DFT-HSE06 gives ScSn2TaO6 (R3m) a theoretical VBM–CBM gap of 3.6 eV.

Measurements on InS (Pnnm) find a volume of 23.29 Å³/atom (diffraction). DFT-r2SCAN predicts that InS (R3m) has a volume per atom of 27 Å^3/atom.

r2SCAN+rVV10 gives LiSrIn2 (P4/mmm) an enthalpy of formation of -0.3 eV/atom.

DFT-r2SCAN gives BiGa2Se4 (P4/nnc) a high-frequency dielectric constant ε∞ of 8.00.

DFT-r2SCAN gives Cd4N2Te (R3) an enthalpy of formation of 0.2 eV/atom.

DFT-HSE06 predicts that Na2Ca3AgSb3 (Amm2) has a theoretical minimum direct band gap of 1.30 eV, a density of 4.28 g/cc and an energy relative to competing phases of -5 meV/atom.

r2SCAN+rVV10 gives Na3LiW2O8 (P1) an enthalpy of formation of -2.3 eV/atom.

r2SCAN+rVV10 gives NaNbOF4 (C2) a magnetization M of 0.0 μB per atom.

DFT-HSE06 gives SiI2 (P-3m1) a theoretical VBM–CBM gap of 2.2 eV.

r2SCAN+rVV10 gives BaYTe2 (R-3m) a density of 5.75 g/cc, an energy relative to competing phases of 24 meV/atom, an atomisation energy per atom of 4.72 eV/atom and a density of states at the Fermi energy of 0.45 per eV per atom.

DFT-r2SCAN predicts that HoZnSiH (P4/nmm) has an enthalpy of formation of -0.6 eV/atom.

DFT-r2SCAN gives ordered Cs0.5Rb0.5ClF (I4mm) an enthalpy of formation of -2.0 eV/atom.

r2SCAN+rVV10 gives LiScMg2Si2 (P-4m2) a volume per atom of 21 Å^3/atom.

r2SCAN+rVV10 gives Na6HS2F (Fm-3m) an enthalpy of formation of -1.4 eV/atom.

DFT-HSE06 gives TlGaS2 (C2/c) an enthalpy of formation of -0.7 eV/atom.

optB86b-vdW gives HfNbCS2 (P3m1) a magnetization M of 0.0 μB per atom.

Boltzmann equation in PET-MAD, on a structure that the potential relaxed and DFT didn't gives AgSr2ReO6 (P21/c) (temperature: 300) an average κL at 300 K (MLIP, BTE) of 1.60 W/(m K), a largest principal value of the lattice thermal conductivity tensor at 300 K (machine learning interatomic potential, phonon BTE) of 1.83 W/(m K), a lattice contribution to the thermal conductivity at 300 K, minimized over direction (Boltzmann equation, ML interatomic potential) of 1.45 W/(m K), a ratio of maximum to minimum directional lattice thermal conductivity at 300 K from the Boltzmann transport equation with a machine learning interatomic potential of 1.26, a direction-averaged LTC in the isotopically pure limit at 300 K (MLP-based phonon BTE) of 1.60 W/(m K) and a mean relative phonon linewidth at 300 K (BTE, machine-learning potential) of 4.6 %.

DFT-r2SCAN predicts that Pd2PtCdPb2 (Cmmm) (no spin) has an enthalpy of formation of -0.3 eV/atom.

r2SCAN+rVV10 predicts that KLaSiS4 (P21) has a volume per atom of 25 Å^3/atom.

DFT-PBEsol predicts that BaPt2B (P4/mbm) (wavelength: 633, thickness: 10) has a polarization-dependent reflectance difference (633 nm) of 17 points.

PET-MAD, anharmonic (SCPH), static frequency at 300 K, on a structure that the potential relaxed and DFT didn't predicts that Na5LuW4O16 (C2/m) (temperature: 300) has a static frequency of the lowest-lying zone-centre optic mode at 300 K by SCPH with a machine-learning interatomic potential of 44 cm^-1.

Measurements on SnSe2 (P-3m1) find a volume of 25.64 Å³/atom (diffraction). r2SCAN+rVV10 gives SnSe2 (I-42d) a volume per atom of 30 Å^3/atom.

DFT-r2SCAN predicts that KAl(CN2)2 (I4/mcm) has a volume per atom of 16 Å^3/atom.

DFT-r2SCAN gives NaAgF4 (I4/mcm) (temperature: 300) a lattice thermal conductivity along the most conductive direction at 300 K (BTE, r2SCAN) of 1.77 W/(m K), a lowest directional κL at 300 K (r2SCAN, phonon BTE) of 1.67 W/(m K), a κL anisotropy (max/min) at 300 K from the r²SCAN phonon BTE of 1.06, a Tr(κL)/3 of the isotopically pure material at 300 K (BTE, r2SCAN functional) of 1.74 W/(m K), a mean relative phonon linewidth at 300 K (r2SCAN) of 4.9 % and a fraction of the phonon thermal conductivity carried by interband tunneling at 300 K (r2SCAN BTE) of 17 %.

DFT-r2SCAN gives LiLaSnGe (Cmcm) a density of 6.13 g/cc, an energy relative to competing phases of 9 meV/atom, an atomisation energy per atom of 3.90 eV/atom and a density of states at the Fermi energy of 0.25 per eV per atom.

DFT-r2SCAN gives Ruddlesden-Popper Ba3Zr2S7 (I4/mmm) a high-frequency dielectric constant ε∞ (r2SCAN) of 7.08.

DFT-r2SCAN predicts that NaCrSe2 (R-3m) has a density of 4.67 g/cc, an energy relative to competing phases of -95 meV/atom and an atomisation energy per atom of 3.51 eV/atom.

r2SCAN+rVV10 gives NaLi2PH2 (P21/m) a density of 1.48 g/cc, an energy relative to competing phases of 50 meV/atom and an atomisation energy per atom of 2.54 eV/atom.

DFT-r2SCAN gives NaSn2SbS4 (Cm) a density of 4.17 g/cc, an energy relative to competing phases of 34 meV/atom and an atomisation energy per atom of 3.36 eV/atom.

r2SCAN+rVV10 gives Sr2H2IBr (P4/nmm) an enthalpy of formation of -1.5 eV/atom.

DFT-HSE06 predicts that Sb2O2(SO4) (P21212) has a theoretical minimum direct band gap of 5.37 eV.

DFT-HSE06 predicts that Li2GeS3 (C2/m) has a theoretical minimum direct band gap of 2.05 eV.